Formula	Symmetry	Case	measured	Functional	Remark	Result
GaPt₅Mn₂	Pbam, #55	-	-	Meep, on r2SCAN	-	wire-grid polarisation extinction ratio for 365 nm light 29.6 dB; wire-grid transmission for the passed polarisation at 365 nm 66 %
KSrNb2O6F	Imma	-	-	r²SCAN	-	clamped-ion permittivity ε_∞ computed with the r2SCAN functional 4.77
Ga₂Fe₈Ge	C2/m, #12	-	-	r²SCAN	-	G 41 GPa; E-modulus 112 GPa
Bi₁₀Se₃	R-3m, #166	-	-	r2SCAN+D4	-	E_form -0.15 eV/atom
chalcopyrite CuInS2	I-42d	-	-	DD-r2SCANH with spin-orbit coupling	-	minimum direct energy gap less the fundamental gap with the dielectric-dependent hybrid DD-r²SCANH 0.00 eV
cubic double perovskite TaAlSr₂O₆	-	-	-	a fit to the RPA's screening (on r2SCAN's bands)	-	inverse screening length μ 1.47 Å⁻¹
Co₄Mn₃Si	R-3m, #166	-	-	r²SCAN	-	G 126 GPa; E-modulus 317 GPa
Ta2S	Pbcm	-	-	r²SCAN	-	transport spin polarization (negative if minority spins dominate) 0.00 %; smallest principal value of the plasma frequency tensor 1.32 eV; maximum directional plasma frequency ω_p,max 1.94 eV; resistivity–mean free path product 47.9 10⁻¹⁶ Ω m²; best-axis resistivity scaling figure of merit ρ_0 × λ 36.2 10⁻¹⁶ Ω m²; resistivity times electron mean free path along the axis where the product is largest 67.8 10⁻¹⁶ Ω m²
GaHfScGe₃	Amm2, #38	-	-	r²SCAN	-	total magnetic moment per atom 0.00 μB per atom
NaLa6OsI12	R-3	-	-	r²SCAN	-	phonon mean-free-path at a normalised accumulated thermal conductivity of 0.5 at 300 K (Peierls–Boltzmann equation, r²SCAN) 30.4 nm; τ_4ph⁻¹/τ_tot⁻¹ for heat-carrying modes (r2SCAN-BTE, T = 300 K) 15.0 %
CrLaSbO₆	Cc, #9	-	-	r2SCAN+U	-	density ρ 5.65 g/cm3; formation energy with respect to competing phases 22 meV per atom
RhCu2Al7	P4/mnc	(110) surface	-	r²SCAN	-	work function φ 4.12 eV
In₃Cu₂La₃	C2/m, #12	-	-	r2SCAN, with independent particles	-	365 nm k value of the film 2.29; film refractive index at 365 nm 2.05
SnFeCo₂	Pmn2₁, #31	-	SnFeCo2 (Fm-3m): saturation moment per atom = 1.295 μB (film, 5 K, magnetometry)	r²SCAN	-	maximum magnetic moment on an individual atom 2.97 Bohr magnetons; magnetisation μ_0M 0.00 T; unsigned degree of spin polarisation at E_F 0.00 %; energy advantage of parallel spin alignment over the best alternative arrangement -7 meV per magnetic atom
UPb₂CaO₆	P2₁/c, #14	(10-1) face	-	r²SCAN	-	E_surf 0.60 J/m^2
Gd3CuO6	P-1	temperature: 300	-	Boltzmann equation in r2SCAN+U	without scattering by spins	isotropically averaged lattice contribution to the thermal conductivity at 300 K (DFT+U, r2SCAN functional) 3.55 W/m·K; r2SCAN+U BTE phonon thermal conductivity κ_ph in the direction of poorest heat conduction at 300 K 3.04 W/m·K; κ_lat anisotropy ratio (max/min) at 300 K from BTE calculations using r2SCAN with a Hubbard U correction 1.29
Ti2Sn	P63/mmc	-	volume = 17.81 Å³/atom (diffraction)	rev-vdW-DF2	-	volume per atom 18.0 Å³/atom
PdVTi₂	P4/mmm, #123	-	-	r²SCAN	-	maximum magnetic moment on an individual atom 1.28 Bohr magnetons; magnetisation μ_0M 0.00 T; unsigned degree of spin polarisation at E_F 0.00 %; energy advantage of parallel spin alignment over the best alternative arrangement -17 meV per magnetic atom
Ru₂TaMg	Fm-3m, #225	-	-	Eliashberg theory (on r2SCAN's linear response, with PBEsol's spin-orbit correction)	-	linear specific heat coefficient γ_el (r2SCAN, incl. any SOC correction) 9.11 mJ/(mol K²); anisotropic Eliashberg Tc with the r2SCAN functional (incl. SOC correction, if any) 0.2 K; electron-phonon coupling strength from r²SCAN with any correction for spin-orbit interaction 0.36; r2SCAN superconducting transition temperature from isotropic Eliashberg theory including any spin-orbit correction 0.0 K; λ⟨ω²⟩ 145 meV²; α²F-weighted log-average phonon energy from r2SCAN, including any correction for SOC 17.9 meV
Ti₃ZnN₂	P6₃/mmc, #194	(10-10) face	-	r²SCAN	-	work function φ 3.34 eV
AlZnON	Pna2₁, #33	-	-	r²SCAN	-	density ρ 4.59 g/cm3; formation energy with respect to competing phases -11 meV per atom; cohesive energy (E_coh) 4.86 eV/atom
Pt₂Ac₅O₁₂	C2/m, #12	-	-	r²SCAN	-	volume per atom 16.8 Å³/atom
Pd₅Se₄	I4/m, #87	-	-	r²SCAN	-	density ρ 8.39 g/cm3; formation energy with respect to competing phases 100 meV per atom; cohesive energy (E_coh) 3.66 eV/atom; density of states at the Fermi level 0.54 per eV per atom
Li2HfN2	P-3m1	-	-	HSE06	-	volume per atom 9.8 Å³/atom